Calculated properties

formula  space group  system  theory  remark  result  lab value
ZnBa2Cl6  #225  -  r2SCAN+rVV10  -  density 4.14 g/cm³; energy above competing phases 46 meV/atom; cohesive energy 4.01 eV/atom  -
Zn2NaRbP2  #51  -  r2SCAN  -  electronic permittivity 7.34; lowest optical vibration 25 cm⁻¹; highest vibration at Γ, with the longitudinal shift 380 cm⁻¹; frequency of Na in step with its own copies 100 cm⁻¹  -
GaIn2Pt2Pd  #65  -  r2SCAN+rVV10  -  formation energy -0.52 eV/atom  -
SnSr4S5  #87  -  HSE06  -  computed band gap 2.25 eV  -
thallium bismuth diselenide  #166  -  HSE06  -  computed least direct gap 0.50 eV; computed band gap with spin-orbit coupling 0.12 eV  -
cubic perovskite strontium metagermanate  -  -  a fit to the RPA's screening (on r2SCAN's bands)  -  inverse range of the screening 1.50 Å⁻¹  -
KAu4In6  P-6m2  -  r2SCAN  -  Fermi velocity 9.10 10⁵ m/s  -
IrMnB4  #25  -  r2SCAN+rVV10  -  density 9.37 g/cm³; energy above competing phases 40 meV/atom; cohesive energy 6.28 eV/atom; states at Fermi level 0.28 per eV per atom  -
barium thiocyanate  #15  gap: HSE06, wavelength: 589, thickness: 500  r2SCAN with independent particles and HSE06's gap, at 589 nm  -  refractive index at 589 nm, if that lies below the direct gap 1.95; birefringence at 589 nm, if that lies below the direct gap 0.701  -
PdFeLa2O6  #12  -  r2SCAN  the magnetic order is undecided  largest atomic moment 3.67 μB; magnetisation 0.37 T; lead of parallel spins over the best other order 0.0 meV per magnetic atom  -
BeZr2P2  #194  -  r2SCAN  -  formation energy -1.14 eV/atom  -
TiCuTe2  #156  -  r2SCAN  -  formation energy -0.46 eV/atom  -
Rb3CuTiS4  C2  temperature: 300  r2SCAN  -  lattice thermal conductivity in its best direction at 300 K by the Boltzmann equation in r2SCAN 0.75 W/(m K); lattice thermal conductivity in its worst direction at 300 K by the Boltzmann equation in r2SCAN 0.28 W/(m K); ratio of the best direction's lattice thermal conductivity to the worst's at 300 K by the Boltzmann equation in r2SCAN 2.66; mean lattice thermal conductivity with one isotope of each element at 300 K by the Boltzmann equation in r2SCAN 0.50 W/(m K); mean width of the phonons, as a share of their frequency, at 300 K by the Boltzmann equation in r2SCAN 5.7 %; share of the lattice thermal conductivity that is tunnelling between modes at 300 K by the Boltzmann equation in r2SCAN 23 %  -
H2OF3  C2  -  r2SCAN+rVV10  -  net magnetic moment 0.00 μB/atom  -
Pb2InRh3  #187  -  r2SCAN+rVV10, from the Fermi surface  -  mean plasma frequency 4.41 eV  -
Ca3In  Pm-3m  -  r2SCAN, from the optical spectrum  -  plasma energy of the free electrons 2.70 eV  -
WCd2S4Br2  #8  -  r2SCAN+rVV10  -  formation energy -0.64 eV/atom  -
Bi2Pt2Cs  #139  wavelength: 1550, thickness: 10  PBE, for the best-conducting or the mean polarisation  -  energy of the lowest plasmon for the best-conducting or the mean polarisation 1.24 eV  -
WAlBiO6  #149  -  HSE06  -  net magnetic moment 0.00 μB/atom  -
Zn2AsPSe6  #157  -  r2SCAN, averaged at 300 K  -  mean hole mass 0.58 mₑ  -
zirconium chloride  #141  -  r2SCAN+rVV10  -  volume 22.5 Å³/atom  ZrCl4 (P2/c): volume 27.82 Å³/atom (diffraction)
PtMgGe  #62  -  r2SCAN  -  volume 18.5 Å³/atom  -
Th2La  #139  -  r2SCAN  -  density 10.05 g/cm³; cohesive energy 5.23 eV/atom; states at Fermi level 1.508 per eV per atom  -
Sc2TcZn  Fm-3m  -  PBEsol  -  logarithmic mean energy of the phonons that couple 16.4 meV; London penetration depth without defects 49 nm; coherence length without defects 455 nm; product of λ and the phonons' mean square energy 190 meV²; thermodynamic critical field at 0 K 12 mT  -